Within PW91, beta-iron monoboride is found to have a calculated VBM–CBM gap of 0.0 eV. Measurements on FeB (Pnma) find a band gap of 0 eV (a metal, no gap).
MgS₄Y₂ (space group I4₁/amd) was studied in PBEsol, where its calculated max. energy gap near EF equals 1.685 eV and its calculated E_LUMO − E_HOMO equals 1.685 eV. When MgS4Y2 (monoclinic) is measured, the band gap is 2.38 eV.
Within PBEsol, BiGe₂Sb₃Se₃Te₅ (space group Cm) is found to have a crystal density of 6.325 g/cm^3, a mean distance to the closest neighbouring atom of 2.732 Å, a unit-cell parameter a of 13.02 Å, a b lattice parameter of 5.930 Å, a unit-cell parameter c of 11.88 Å and a conventional-cell β of 114.2 degrees.
Neutral hydrogen at an interstitial site (Hᵢ) in 1T-niobium(IV) sulfide (biaxially strained by +1% in the (0001) plane, cell of 27 atoms) was studied in PBE+D3(BJ), where its average DOS within approximately ±0.4 eV of the Fermi level equals 0.371 states/eV per atom.
Within r2SCAN, the (110) surface of zircon-type LuVO4 (space group I41/amd) (7.5 Å film) is found to have a calculated min. direct gap of 3.015 eV. Measurements on bulk LuVO4 (I41/amd) find a band gap of 3.76 eV (optical absorption).
The (110) surface of TiWGe2Si2 (space group F222) (8.2 Å film) was studied in rev-vdW-DF2, where its WF equals 4.3 eV.
the GaIn₂P₃(100) surface (space group I4̄m2) (6.1 Å slab) was studied in PBE+D3, where its CBM depth below vacuum equals 4.6 eV.
A neutral tungsten monovacancy (VW) (site 1 of 2) in MoSi₈W₃ (space group Cmmm) (36 atoms/cell) was studied in r2SCAN, where its average DOS within approximately ±0.4 eV of the Fermi level equals 0.106 states/eV per atom.
Within PET-OMat-S (machine-learned potential), a neutral rhenium monovacancy (VRe) in cubic rhenium(VI) oxide (in the rhenium-rich limit, using a cell of 32 atoms) is found to have an energy of formation of 10.4 eV.
Within SevenNet-l3i5+D3(BJ) (machine-learned potential), the neutral sulfur self-interstitial (Sᵢ) in BiS₃Sb₃Te₃ (space group Cm) (pure-element reservoirs, 30-atom supercell) is found to have an energy of formation of 0.5 eV.
A nanosheet of HfSSeSnTe₂ was studied in PET-OMat-S (machine-learned potential), where its ΔE_mix vs. isostructural 2D HfSnSe₂Te₂ and 2D HfSnS₂Te₂ equals 0.820 meV atom⁻¹.
Al₂Ga₂InSb₅ (space group R3m) was studied in HSEsol, where its calculated min. direct gap equals 0.595 eV.
Within PBEsol, a neutral silicon monovacancy (VSi) (8-fold site) in C49-titanium disilicide (in the silicon-rich limit, using a cell of 30 atoms) is found to have an energy of formation of 1.5 eV.
Within PBEsol, GeMgO₆Ti₂ (space group R3) is found to have a direction-averaged optical dielectric constant of 7.314.
Within r2SCAN, the PtSi₂Ti(100) surface (space group Pmn2₁) (6.0 Å slab) is found to have an average DOS within approximately ±0.2 eV of the Fermi level of 0.566 states/eV per atom.
Within LDA, a (100) film of HfWNi4 (about 8 Å thick ({001} on the underlying tetragonal axes), with Co for the outermost Ni) is found to have a net magnetic moment μ of 0.0 μ_B/atom.